## hcp Al [P63/mmc], +1.6% uniaxial strain along [0001], other dimensions held
vdW-DF2 results
lowest optical phonon at the zone centre (negative if imaginary): 108.3 cm⁻¹

## tetragonal LiGaSe$_{2}$ [P$\bar{4}$m2], with the lattice vectors of LiGaS$_{2}$
MGGAC results
theoretical smallest direct gap: 3.239 eV
observed: unstrained LiGaSe2 (Pna21): band gap = 3.34 eV (single crystal, 298 K)

## tetragonal Ag$_{2}$CuSn [P4/mmm]
PET-OMat-S (machine-learned potential) results
lowest optical phonon at the zone centre (negative if imaginary): 55.79 cm⁻¹

## Mg4MnSe2Te3 [Imm2]
LDA results
remark: not the ground state
largest spin moment on one atom: 4.213 μB

## D022 TaAl$_{3}$
EAM (force field) results
remark: without LO-TO splitting
top optical phonon: 277 cm⁻¹

## orthorhombic AlNbO$_{4}$ [Cmmm]
MACE-MPA-0 (machine-learned potential) results
bulk modulus: 198 GPa

## CsKNa2Te2 [P4mm]
PBEsol results
static permittivity: 9.7

## cubic Ba$_{2}$AuP [Fm$\bar{3}$m], biaxial ε$_{∥}$ = -1.5%, (111) plane
PBEsol results
energy relative to the unstrained cell: 3.304 meV/atom
mean in-plane stress, positive in tension: -1.236 GPa

## tetragonal Nb$_{2}$IrPt$_{5}$ [I4/mmm]
r2SCAN+SOC results
volume: 15.5 Å³ per atom

## hexagonal Nb$_{5}$In [P$\bar{6}$2m]
optB86b-vdW results
volume: 18.6 Å³ per atom

## akimotoite (MgSiO$_{3}$)
PET-OMAD-S (machine-learned potential) results
shear modulus (Hill average): 124.8 GPa
Young's modulus (Hill average): 308.9 GPa
elastic constant C11: 427.2 GPa
elastic constant C12: 142.1 GPa
elastic constant C13: 76.78 GPa
elastic constant C33: 346.6 GPa
observed: shear modulus = 131 GPa (single crystal, Brillouin spectroscopy), C11 = 472 GPa (ilmenite structure, 298 K), C12 = 168 GPa (ilmenite structure, 298 K), C13 = 78 GPa (single crystal, Brillouin spectroscopy at room conditions), C33 = 382 GPa (ilmenite structure, 298 K); MgSiO3 (phase not stated): Young's modulus = 90 GPa (ceramic)

## triclinic Li$_{2}$ZnSnS$_{3}$Se [P1]
PET-MAD-S 1.6 (machine-learned potential) results
energy of formation: -1.06 eV per atom